Computed values

InCdSbSe (space group R3m, #160) was studied in SevenNet-l3i5 (machine-learned potential), where its modulus of rigidity (Hill average) equals 12.86 GPa, its Hill Young's modulus EH equals 34.91 GPa, its c11 equals 59.64 GPa, its c12 equals 32.75 GPa, its c13 equals 29.25 GPa and its c33 equals 64.58 GPa.
Within r²SCAN, NiMn₂Cr (space group Fm3̄m, #225) is found to have a DOS near EF (about ±0.2 eV) of 0.452 states/eV per atom, an average Fermi velocity of 2.048 10⁵ m/s, a spin polarization ratio near the Fermi energy of 77.17 % and a max. atomic spin moment ms of 3.907 Bohr magnetons.
In₄PAs₂Sb (space group P4̄2m, #111) was studied in r²SCAN, where its formation energy from the elements equals -0.32 eV atom⁻¹.
PtSBr₂ (space group P2₁/m, #11) was studied in r²SCAN+rVV10, where its lowest optical-branch frequency at the BZ center (negative for an imaginary mode) equals 36.23 cm-1.
Hg₄S₃Se (space group R3m, #160) was studied in DFT-LDA (remark: doubtful: it includes the strain energy of another functional's geometry), where its formation energy from the elements equals -0.31 eV atom⁻¹.
Al₂CuLiO₄ (space group R3̄m, #166) (2 + 2 superlattice) was studied in HSE, where its average volume per atom equals 9.8 Å3/atom.
Al₂Zn₂S₂Se₃ (space group P3̄m1, #164) was studied in rVV10, where its c13 equals 16.59 GPa, its c33 equals 62.71 GPa, its c44 equals 12.16 GPa and its isotropic Poisson ratio (VRH) equals 0.287.
Within GGA-PBEsol, SnHgAgCuSe₄ (space group I4̄, #82) is found to have a modulus of rigidity (Hill average) of 16.88 GPa, a Hill Young's modulus EH of 46.16 GPa, a highest zone-center phonon frequency of the computed cell of 220.0 cm-1, a mixing energy relative to Cu₂HgSnSe₄ and Ag₂HgSnSe₄ in the I4̄2m structure of -2.606 meV/atom, an isotropic Poisson ratio (VRH) of 0.367 and a polycrystalline P-wave velocity of 3.514 km s⁻¹.
ZnCo₂TiGe₂ (space group P3̄m1, #164) was studied in DFT-LDA, where its DOS near EF (about ±0.2 eV) equals 0.690 states/eV per atom.
Within GGA-PBEsol, Mo₃Nb₃Ge₂Si (space group P6̄2m, #189) is found to have a formation energy from the elements of -0.50 eV atom⁻¹.
Within GGA-PBEsol, Al2ZnGeO6 (space group R3) is found to have an average volume per atom of 9.2 Å3/atom.
Bi₂Na₅Cs (space group P3m1, #156) was studied in PET-MAD-S 1.6 (machine-learned potential), where its c44 equals 6.23 GPa, its isotropic Poisson ratio (VRH) equals 0.208, its polycrystalline P-wave velocity equals 2.561 km s⁻¹, its isotropic aggregate VS equals 1.555 km s⁻¹ and its Debye temperature (elastic) equals 153.5 K.
Au3NbSe3Te (space group R3m) was studied in r²SCAN+D3(BJ)-ATM, where its harmonic mean of the directional hole effective masses equals 0.388 m₀.
Within r²SCAN, WVAl (space group P3m1, #156) is found to have a basal-plane ρe-ph at 300 K of 12.37 μΩ cm, a c-axis ρe-ph at 300 K of 18.49 μΩ cm, an e-ph coupling constant of 0.188 and an electronic MFP λe (T = 300 K) of 14.03 nm.
Within GGA-PBEsol, AlGaInYN₄ (space group Pm, #6) is found to have a modulus of rigidity (Hill average) of 53.48 GPa, a Hill Young's modulus EH of 142.7 GPa, a highest zone-center phonon frequency of the computed cell of 706.4 cm-1, a mixing energy relative to YGa₂AlN₄ and YIn₂AlN₄ in the Pmm2 structure of 0.863 meV/atom, an isotropic Poisson ratio (VRH) of 0.334 and a polycrystalline P-wave velocity of 6.236 km s⁻¹.
Within r²SCAN, Ni₆CuNb (space group Cmmm, #65) is found to have a formation energy from the elements of -0.05 eV atom⁻¹.
AlGa₂N₃ (space group I4̄m2, #119) was studied in GGA-PBEsol, where its calculated band gap equals 2.41 eV. In experiments on AlGa2N3 (alloy, P63mc), the band gap is 4.09 eV (film, photoluminescence peak).
Within B3PW91, Tl2CdZnF6 (space group P4/mmm) (at 8 GPa) is found to have a calculated Eg (direct) of 5.531 eV.
Within HSE, rock-salt gallium nitride is found to have a calculated band gap of 1.87 eV. In the lab, GaN (phase not stated) shows a band gap of 3.4 eV (direct, approximate).
PbVO₂ (space group R3̄m, #166) (+3% uniaxial strain along [1-100], other dimensions held) was studied in GGA-PBEsol, where its net magnetization equals 0.43 μB per atom.
Within vdW-DF3-opt2, HgTe (space group F-43m) is found to have an average volume per atom of 35.9 Å3/atom. Experiment gives it a volume of 33.85 Å³/atom (diffraction).
Within PBEsol+D3(BJ), Al₄In₂P₅Sb (space group P3m1, #156) (remark: doubtful: it includes the strain energy of another functional's geometry) is found to have a formation energy from the elements of -0.28 eV atom⁻¹.
La2AgAu (space group R3m) was studied in GGA-PBEsol, where its average volume per atom equals 29.3 Å3/atom.
NbRhCo3Ni (space group R3m) was studied in GGA-PBEsol, where its net magnetization equals 0.75 μB per atom.